DFT results

compound	space group	system	theory	result	experiment
Lu2PbI2	R-3m, #166	-	HISS	theoretical lowest direct bandgap 1.317 eV	-
Ga2AlIn2Sb5	R3m, #160	-	hybrid DFT (HSE06)	theoretical lowest direct bandgap 0.472 eV	-
yttrium fluorosulfide	Pnma, #62	(001) in-plane biaxial strain of -3%	M08-SO	theoretical lowest direct bandgap 6.834 eV	-
Cs2LaAgBr6	Fm-3m, #225	-	WC	theoretical lowest direct bandgap 3.366 eV	-
rocksaline MgMoN2	-	(0001) in-plane biaxial strain of +1%	WC	theoretical lowest direct bandgap 1.588 eV	-
K2CdSiSe4	I-42m	-	WC	theoretical lowest direct bandgap 2.309 eV	-
h-MgO	P63/mmc	+1.5% biaxial strain in the (11-20) plane, other dimensions held	TPSSh	theoretical lowest direct bandgap 4.172 eV; strain energy E_s 4.393 meV/atom; average of the two in-plane principal stresses (tension taken as positive) 4.309 GPa	unstrained MgO (rock salt, Fm-3m): band gap 7.7 eV
HfZr2S2Se4	P3m1, #156	(0001) in-plane biaxial strain of -0.75%	PBE0	theoretical lowest direct bandgap 2.298 eV	-
Tl2SnHg2Te4	C2/m	-	HISS+SOC	theoretical lowest direct bandgap 1.095 eV; direction-averaged hole mass m_h (harmonic mean) 0.331 m0	-
zinc silicon nitride	I-42d, #122	-	hybrid DFT (HSE06)	theoretical lowest direct bandgap 4.768 eV	-
Li2TeF6	P-31m, #162	-	DFT (r2SCAN)	theoretical lowest direct bandgap 4.685 eV	-
Cs2PbF2At2	I4/mmm	at 1.5 GPa	hybrid DFT (HSE06)	theoretical lowest direct bandgap 3.628 eV	-
stibnite Sb2S3	Pnma	-1% uniaxial strain along [001]	HSE06+D3	theoretical lowest direct bandgap 1.984 eV; strain energy E_s 0.280 meV/atom; applied uniaxial stress (σ > 0 for tension) -0.352 GPa	unstrained Sb2S3 (Pnma): smallest direct gap 1.72 eV (single crystal, direct, optical absorption)
AlBN2	P-4m2, #115	-	B3PW91	theoretical lowest direct bandgap 4.886 eV	-
IBr3	P-1, #2	-	DD-RSH-CAM	theoretical lowest direct bandgap 3.064 eV	-
InGaAl2N4	R-3m, #166	under uniaxial strain of -2% in the [0001] direction	hybrid DFT (HSE06)	theoretical lowest direct bandgap 3.856 eV	-
BaSr2ZnSi2O8	P-3m1, #164	(11-20) in-plane biaxial strain of -0.75%	DFT (PBEsol)	theoretical lowest direct bandgap 4.708 eV	-
SrCaO2	R-3m, #166	-	hybrid DFT (HSE06)	theoretical lowest direct bandgap 5.191 eV	-
Pb4SSe3	Pmmm, #47	-	M05	theoretical lowest direct bandgap 1.476 eV	-
BeO	P63/m	-	hybrid DFT (HSE06)	theoretical lowest direct bandgap 8.313 eV	BeO (wurtzite, P63mc): band gap 10.6 eV
MoW3Te8	P-6m2, #187	-	HISS	theoretical lowest direct bandgap 1.481 eV	-
CaY2O4	Cmcm, #63	-	hybrid DFT (HSE06)	theoretical lowest direct bandgap 4.851 eV	-
zinc metasilicate	R3c, #161	-	TASK	theoretical lowest direct bandgap 5.714 eV	-
SrRu2O6	P-31m, #162	(0001) in-plane biaxial strain of -3%	hybrid DFT (HSE06)	theoretical lowest direct bandgap 0.420 eV; strain energy E_s 20.76 meV/atom; average of the two in-plane principal stresses (tension taken as positive) -7.899 GPa	unstrained SrRu2O6 (P-31m): band gap 0.4 eV (single crystal, 10 K, Ru L3 RIXS)
tetragonal BaO2	I4/mmm	-1% uniaxial strain along [100]	DFT (r2SCAN)	theoretical lowest direct bandgap 2.740 eV	-
Ca2Pb3O8	C2/m	-	hybrid DFT (HSE06)	theoretical lowest direct bandgap 2.651 eV	-
MgScNO	P4/mmm	-2.4% uniaxial strain along [001]	DD-RSH-CAM	theoretical lowest direct bandgap 2.392 eV	-
CZTS	P-42c, #112	-	hybrid DFT (HSE06)	theoretical lowest direct bandgap 1.292 eV	-
strontium thioaluminate	Cccm, #66	in the SrAl2Se4 lattice	HSE12	theoretical lowest direct bandgap 4.765 eV	-
2H-SnS2	P-3m1	+2.4% uniaxial strain along [11-20], other dimensions held	rev-vdW-DF2	theoretical lowest direct bandgap 1.313 eV	unstrained SnS2 (P-3m1): smallest direct gap 2.88 eV (optical measurement)
BaSrMo2O8	Pm, #6	(100)-plane biaxial strain: +1.6%, cell clamped out of plane	DFT (r2SCAN)	theoretical lowest direct bandgap 4.365 eV	BaSrMo2O8 (alloy, I41/a): band gap 4.71 eV (nanostructure, UV-visible absorption)
Sr4SnTe5	I4/mmm, #139	-	hybrid DFT (HSE06)	theoretical lowest direct bandgap 1.219 eV	-